Computed values

formula; space group; theory; atomic volume [A^3/atom]; expt.
Al4 Co1 Rh1; R3̄m; PET-OMat-S (machine-learned potential); 16.0; -
Ge1 O8 Sn3; I4̄2m; MACE-MPA-0 (machine-learned potential); 11.2; -
KF; Fm-3m; DFT (PBEsol); 18.7; volume 19.11 Å³/atom (diffraction)
Nb1 O6 S2 Ta1 W2; Cm; DFT (PBEsol); 13.0; -
Ge1 Si1 W1; Pmmn; DFT (PBEsol); 14.2; -
Cd1 Hg2 Se3 Te3 Zn3; P31m; DFT (PBEsol); 28.2; -
B3As2Sb; P3m1; DFT (r2SCAN); 15.2; -
Ge4 Si3 Sn1; P4̄3m; DFT (r2SCAN); 23.1; -
Mg1 O8 Sn2 Zn3; Pm; DFT (PBE); 12.0; -
SnSiGe2; I212121; DFT (PBEsol); 24.7; -
Cu1 Y1 Zn2; Fm3̄m; DFT (PBE); 17.4; -
Ir; -; DFT (PBEsol); 14.1; volume 14.15 Å³/atom (diffraction)
TaC; I4/mmm; DFT (PBEsol); 11.0; TaC (Fm-3m): volume 11.04 Å³/atom (diffraction)
AlGa2N3; Imm2; SevenNet-l3i5 (machine-learned potential); 11.4; -
N2 Ta1 W1; P6̄m2; DFT (PBEsol); 10.4; -
C3 N1 Zr4; Pm3̄m; DFT (PBEsol); 12.5; -